Task: estimate the HISS result for Sr2N2Cl in C2/c (biaxially strained by -3% in the (001) plane).
Answer: calculated bandgap energy 0.00 eV

Task: estimate the r2SCAN meta-GGA result for the tungsten vanadium carbide WV3C4 in Amm2 (at the lattice parameters of WSi3C4).
Answer: lowest q = 0 optical phonon frequency ν_opt (minus sign if imaginary) 97.53 1/cm

Q: What does DFT (PBEsol) give for TaRhPt in P63/mmc?
A: The electronic density of states near the Fermi level (within about 0.2 eV) is 0.625 states/eV per atom, the GH is 70.28 GPa, the E_Hill is 194.1 GPa, the elastic stiffness constant C11 is 418.9 GPa, the elastic stiffness constant C12 is 294.3 GPa and the elastic stiffness constant C13 is 133.0 GPa.

Q: What does r2SCAN meta-GGA give for intermetallic MnInSn in I4mm?
A: The lowest q = 0 optical phonon frequency ν_opt (minus sign if imaginary) is 40.99 1/cm.

Q: What does DFT-LDA give for the scandium nickel arsenide Sc2NiAs in Amm2?
A: The E_form is -0.99 eV/atom.

Task: estimate the SevenNet-l3i5 (machine-learned potential) result for NaNbO3 in R3m.
Answer: mean atomic volume 13.1 A^3/atom
Experiment gives NaNbO3 (Pbcm) a volume of 11.88 Å³/atom (diffraction).

Task: estimate the HSE06 hybrid DFT result for inverse spinel Cd2SnO4 in Imma.
Answer: calculated bandgap energy 1.87 eV

Task: estimate the r2SCAN meta-GGA result for SrLa2Se2F4 in I4/mmm.
Answer: CBM effective mass 0.55 m_0

Q: What does rVV10 give for GeTe2 in P2_1/c (at 1.5 gigapascals)?
A: The lowest q = 0 optical phonon frequency ν_opt (minus sign if imaginary) is 20.83 1/cm.

Task: estimate the PET-MAD-S 1.6 (machine-learned potential) result for intermetallic Ni3AgAu2In6 in R-3 (biaxially strained by +4.5% in the (0001) plane) (remark: without LO-TO splitting).
Answer: highest optical phonon frequency at Γ 230 1/cm

Q: What does DFT-LDA give for Sn3VS7Te in P3m1 (at the lattice parameters of Sn3ZrS7Te)?
A: The electronic density of states near the Fermi level (within about 0.4 eV) is 0.263 states/eV per atom, the DOS spin polarization near EF is 64.56 % and the largest single-site spin moment (m_max) is 1.394 μB.

Q: What does DFT (PBEsol) give for the zirconium rhodium phosphide ZrRhP in F-43m?
A: The mean atomic volume is 17.3 A^3/atom.

Task: estimate the HSE06 hybrid DFT result for ZnGe2O5 in C2/c.
Answer: calculated Eg (direct) 4.039 eV

Q: What does PET-OMat-S (machine-learned potential) give for Cu2HgGeS2Te2 in C2 ((010) plane strained biaxially by +2%, remaining dimensions unchanged)?
A: The lowest q = 0 optical phonon frequency ν_opt (minus sign if imaginary) is 37.45 1/cm.

Task: estimate the DFT (PBEsol) result for the tantalum hydride TaH in Cccm.
Answer: bulk resistivity at room temperature 8.8 uOhm cm

Task: estimate the PBEsol+SOC result for intermetallic TaV2Pd9 in P-3m1.
Answer: net magnetization 0.30 μ_B/atom